DFT results

Experiment gives KLuS2 (R-3m) an optical gap of 4.03 eV (at room temperature, by photoluminescence excitation, on Eu-doped single-crystalline platelets). HSE06 gives KLuS2 in R-3m a computed energy gap of 3.31 eV.

DD-r²SCANH predicts that tetragonal CaBeSiO₄ in I-4, tetragonal has a computed energy gap of 9.50 eV.

r2SCAN predicts that tetragonal HfTi₂Sb in P4₂/mmc, tetragonal has a computed energy gap of 0.00 eV.

HSE06 gives tetragonal CsNaCdSe₂ in I-4m2, tetragonal a computed energy gap of 2.25 eV.

r²SCAN+rVV10 predicts that Li2ZnI4 in Pnma has a computed energy gap of 3.67 eV.

PBE predicts that tetragonal SrCd₆Bi in P4/mmm, tetragonal has a computed energy gap of 0.00 eV.

HSE06 gives rhombohedral ZnAlPS in R3m, rhombohedral a computed energy gap of 3.08 eV.

HSE06 predicts that CaPbTi2O6 in Amm2 has a computed energy gap of 3.71 eV.

HSE06 predicts that LiPaF6 in Fm-3m has a computed energy gap of 6.83 eV.

As measured, RuAs2 (Pnnm) has a band gap of 0.69 eV (powder, temperature-dependent resistivity). HSE06 gives anduoite (RuAs₂) a computed energy gap of 0.95 eV.

Experiment gives ZrS3 (P21/m) a band gap of 2.0 eV (roughly, at an unstated temperature). HSE06 gives monoclinic ZrS₃ in P2₁/m, monoclinic a computed energy gap of 2.01 eV.

HSE06 predicts that Ni2MnO4 in Cmmm has a computed energy gap of 3.32 eV.